{"compound": "3C-SiC", "method": "DFT-PBE", "volume per atom [Å³/atom]": 10.5, "experiment": "volume = 10.35 Å³/atom (diffraction)"}
{"compound": "In2NP", "space_group": "P3m1", "method": "PW91", "volume per atom [Å³/atom]": 21.4}
{"compound": "ordered Zr0.5Ti0.5O2", "space_group": "I41/a", "method": "PET-OMat-S (machine-learned potential)", "volume per atom [Å³/atom]": 11.0}
{"compound": "CrSi2", "space_group": "P6422", "system": "-2.4% uniaxial strain parallel to [0001]", "method": "DFT (LDA)", "volume per atom [Å³/atom]": 11.3, "experiment": "unstrained CrSi2 (P6422): volume = 12.02 Å³/atom (diffraction)"}
{"compound": "4H-Ag", "space_group": "P63/mmc", "system": "initial structure: P63/mmc", "method": "SCC-DFTB (tight binding)", "volume per atom [Å³/atom]": 19.3, "experiment": "volume = 18.04 Å³/atom (diffraction)"}
{"compound": "Cd2SbBr", "space_group": "P3m1", "system": "at 4 GPa", "method": "DFT (LDA)", "volume per atom [Å³/atom]": 25.7}
{"compound": "Hf2YKO6", "space_group": "P4/mmm", "method": "MACE-MPA-0 (machine-learned potential)", "volume per atom [Å³/atom]": 13.7}
{"compound": "Ba3Sn2", "space_group": "P43212", "system": "-0.5% uniaxial strain along [001]", "method": "DFT (LDA)", "volume per atom [Å³/atom]": 36.7}
{"compound": "AlTa3C2 MAX phase", "system": "(10-10) in-plane biaxial strain of +2.4%", "method": "PET-OMat-S (machine-learned potential)", "volume per atom [Å³/atom]": 13.9, "experiment": "unstrained AlTa3C2 (P63/mmc): volume = 13.32 Å³/atom (293 K, diffraction)"}
{"compound": "C3Si5", "space_group": "R3m", "method": "SevenNet-0 (machine-learned potential)", "volume per atom [Å³/atom]": 12.3}
{"compound": "SnSi5C6", "space_group": "Cm", "system": "(001) in-plane biaxial strain of -1.2%", "method": "GFN1-xTB (tight binding)", "volume per atom [Å³/atom]": 11.4}
{"compound": "In", "space_group": "I4/mmm", "method": "DFT-PBE", "volume per atom [Å³/atom]": 27.5, "experiment": "volume = 25.49 Å³/atom (diffraction)"}
{"compound": "beta-InSe", "space_group": "P63/mmc", "method": "MACE-MPA-0+D3(BJ) (machine-learned potential)", "volume per atom [Å³/atom]": 30.4}
{"compound": "β-SiBr4", "system": "+0.75% uniaxial strain parallel to [001]", "method": "PET-MAD-S 1.6+D3(BJ) (machine-learned potential)", "volume per atom [Å³/atom]": 33.3, "experiment": "unstrained SiBr4 (P21/c): volume = 33.91 Å³/atom (147 K, diffraction)"}
{"compound": "VCo2Si", "space_group": "Fm-3m", "method": "DFT-r2SCAN", "volume per atom [Å³/atom]": 11.2}
{"compound": "W2TaAg", "space_group": "Cmm2", "method": "DFT-r2SCAN", "volume per atom [Å³/atom]": 16.7}